DFT results

BiZrPa (space group I4/mmm) by GGA-PBEsol => average volume per atom 25.7 A^3/atom
Hf3InS6 (space group R-3m) by r²SCAN+rVV10 => average volume per atom 23.1 A^3/atom
SmMgSi (space group Pnma) by r²SCAN => average volume per atom 22.5 A^3/atom
low-temperature orthorhombic NiLa2O4 by r²SCAN+U => average volume per atom 13.7 A^3/atom; vs experiment: volume 13.44 Å³/atom (diffraction)
Rh3CaTe6 (space group P-31m) by r²SCAN => average volume per atom 28.0 A^3/atom
Y4O5Te (space group P-3m1) by r²SCAN => average volume per atom 16.1 A^3/atom
Mo3S4 (space group R-3) by r²SCAN => average volume per atom 19.3 A^3/atom; vs experiment: volume 18.99 Å³/atom (diffraction)
AlPoI (space group Pmn21) by r²SCAN+rVV10 => average volume per atom 37.2 A^3/atom